DFT results

* Ti4Fe [I4/m], (100) surface, 7.1 Å film: HSE06 theoretical band gap 0.00 eV
* YMoN<sub>3</sub> (yttrium molybdenum nitride) [P2<sub>1</sub>/m, no. 11], (110)-oriented surface, 8.9 Å thick layer: HISS+SOC theoretical band gap 2.88 eV
* TiVCoAl [F-43m], (110) surface, 10.5 Å film: r2SCAN+rVV10 theoretical band gap 0.00 eV
* rock-salt KCl [Fm-3m]: PBE0 theoretical band gap 7.26 eV [measured: band gap = 8.5 eV]
* tetragonal AuBr3Cs perovskite [I4/mmm, tetragonal]: r²SCAN theoretical band gap 0.66 eV [measured: band gap = 1.6 eV]
* La-Pt-Pd-Al compound LaPtPdAl<sub>2</sub> [P4/nmm, no. 129]: TM theoretical band gap 0.00 eV
* K<sub>2</sub>CuNbSe<sub>4</sub> (potassium copper niobium selenide) [Fddd, no. 70], (010)-oriented surface, 6.7 Å thick layer: HSE06 theoretical band gap 2.52 eV
* Au-Ag-In compound Au<sub>8</sub>AgIn<sub>2</sub> [Immm, no. 71]: r²SCAN theoretical band gap 0.00 eV
* CsHgBrICl [P21/m]: HSE06 theoretical band gap 3.32 eV
* Ca<sub>3</sub>ZnN (calcium zinc nitride) [Pm-3m, no. 221]: HSE06 theoretical band gap 0.00 eV
* Pt [I4/mmm], (110) surface, 16.6 Å film: OFR2 theoretical band gap 0.00 eV [measured: bulk Pt (Fm-3m): band gap = 0 eV (a metal, no gap)]
* Mg-Ni-Ag compound MgNi<sub>4</sub>Ag<sub>4</sub> [I4/mmm, no. 139]: PBEsol theoretical band gap 0.00 eV
* Ba-Zn-Sn compound BaZnSn<sub>2</sub> [Cmcm, no. 63], (001)-oriented surface, 7.1 Å thick layer: HSE06 theoretical band gap 0.00 eV
* GdBiS<sub>3</sub> (gadolinium bismuth sulfide) [Cm, no. 8]: PBEsol theoretical band gap 1.60 eV
* RbCrVCl<sub>6</sub> (rubidium chromium vanadium chloride) [P312, no. 149]: PBEsol theoretical band gap 0.40 eV
* ordered GaP<sub>0.4</sub>Sb<sub>0.6</sub>(11-20) slab [R3m, no. 160], 6.2 Å thick layer: PBEsol (remark: doubtful: the gap is so narrow that the bands may be crossed or inverted) theoretical band gap 0.11 eV [measured: GaP0.4Sb0.6 (alloy, zinc blende, F-43m): band gap = 1.04 eV (film, 300 K, spectroscopic ellipsometry)]